Simulation summary

According to PBEsol, Co2ZnSi (space group P4/mmm) has a V/N of 10.8 Å3/atom.

At the r²SCAN+D4 level, trigonal ordered GaSe0.5S0.5 (space group #164) shows a V/N of 23.1 Å3/atom.

According to HSE06, monoclinic InAsTe3 (space group #11) has a V/N of 43.8 Å3/atom.

At the OFR2 level, inverse Heusler Fe2CoGa shows a V/N of 11.3 Å3/atom. Experiment gives Fe2CoGa (Fm-3m) a volume of 11.99 Å³/atom (diffraction).

According to r²SCAN, tetragonal TiTaMo (space group #107) has a V/N of 16.7 Å3/atom.

At the r²SCAN+rVV10 level, ZnAlAsSe (space group Cc) shows a V/N of 22.6 Å3/atom.

According to r²SCAN, Ba2NbS4 (space group I4/mmm) has a V/N of 26.3 Å3/atom.

According to r²SCAN, KAg3Al2 (space group Cmcm) has a V/N of 22.3 Å3/atom.

At the r²SCAN+rVV10 level, rhombohedral Y3ScO6 (space group #146) shows a V/N of 13.6 Å3/atom.

At the r²SCAN level, D023 HfAl3 (space group I4/mmm) shows a V/N of 16.9 Å3/atom.

At the HSE06 level, tetragonal CuHg2BS4 (space group #82) shows a V/N of 19.3 Å3/atom.

According to r²SCAN, orthorhombic Ag2GeS3 (space group #36) has a V/N of 22.4 Å3/atom. Experiment gives it a volume of 22.06 Å³/atom (diffraction).

At the r²SCAN+U level, SrCu3Ti4O12 (space group Im-3) shows a V/N of 10.3 Å3/atom.

At the PBEsol level, hexagonal Zr5In4 (space group #193) shows a V/N of 21.7 Å3/atom.

According to r²SCAN, orthorhombic Sc3Cu4Si4 (space group #71) has a V/N of 14.9 Å3/atom.

At the r²SCAN level, cubic Ni2MnIn (space group #225) shows a V/N of 13.7 Å3/atom. Measurements on it find a volume of 14.01 Å³/atom (diffraction).

At the r²SCAN level, cubic AlNb3N4 (space group #221) shows a V/N of 10.4 Å3/atom.

According to r²SCAN+rVV10, orthorhombic ZnInAsSe (space group #31) has a V/N of 25.3 Å3/atom.

According to r²SCAN+rVV10, hexagonal Sc4SiTe3 (space group #194) has a V/N of 24.1 Å3/atom.

At the r²SCAN level, rhombohedral ordered CdSe0.2S0.8 (space group #160) shows a V/N of 26.0 Å3/atom.

At the OFR2 level, rhombohedral Mn3CoSi4 (space group #146) shows a V/N of 11.0 Å3/atom.

According to r²SCAN+rVV10, orthorhombic RbIO2F2 (rubidium difluoroiodate) (space group #29) has a V/N of 18.2 Å3/atom.

At the r²SCAN level, orthorhombic Ho3Fe4Ge4 (space group #71) shows a V/N of 17.4 Å3/atom.

At the r²SCAN level, orthorhombic YMo2Co10 (space group #71) shows a V/N of 12.7 Å3/atom.

According to r²SCAN+rVV10, tetragonal K2MnBr5 (space group #107) has a V/N of 32.8 Å3/atom.

At the r²SCAN level, tetragonal LaAg2Si2 (space group #139) shows a V/N of 19.8 Å3/atom. In experiments on it, the volume is 19.63 Å³/atom (diffraction).

According to r²SCANh, ScMoO4 (space group P-1) (no spin) has a V/N of 11.4 Å3/atom.

At the r²SCAN+rVV10 level, tetragonal Al2TeSe2 (space group #109) shows a V/N of 28.2 Å3/atom.

According to r²SCAN, Pb2CdTeO6 (space group C2/c) has a V/N of 14.1 Å3/atom.

At the r²SCAN level, orthorhombic Pd3P (space group #62) shows a V/N of 14.7 Å3/atom. Experimentally, it has a volume of 14.35 Å³/atom (diffraction).

According to r²SCAN, tetragonal Ba2PdGa7 (space group #115) has a V/N of 22.1 Å3/atom.

According to r²SCAN+rVV10, monoclinic BaRhPb (space group #12) has a V/N of 28.4 Å3/atom.